[GGA-PBEsol] CMoNTi [R-3m]: volume = 9.8 Å³/atom
[r²SCAN] GaSiTi [Cmcm]: volume = 14.9 Å³/atom
[BEEF-vdW] Cd2O3Zn [Cc], under an applied pressure of 2.5 GPa: volume = 15.2 Å³/atom
[rev-vdW-DF2] HgO [P3221] (remark: doubtful): volume = 16.6 Å³/atom; vs experimental value: HgO (Imm2): volume 16.13 Å³/atom (diffraction)
[MACE-MPA-0 (machine-learned potential)] MgRuAs [P-62m]: volume = 15.9 Å³/atom
[LDA] La2Ag2Al [Immm]: volume = 24.1 Å³/atom
[r²SCAN] InSSbSn [R3m]: volume = 30.9 Å³/atom
[r²SCAN] K2InBiI6 [R-3]: volume = 47.6 Å³/atom
[PET-MAD-S 1.6 (machine-learned potential)] A15 SbTa3: volume = 18.3 Å³/atom; vs experimental value: volume 18.24 Å³/atom (diffraction)
[PET-MAD-S 1.6 (machine-learned potential)] AlPt4Ti [Cmmm]: volume = 15.2 Å³/atom
[r²SCAN] Cu3Ru2 [I4/mmm]: volume = 12.5 Å³/atom
[r²SCAN+SOC] ordered Sn0.5Ge2.5N4 [F-43m]: volume = 10.5 Å³/atom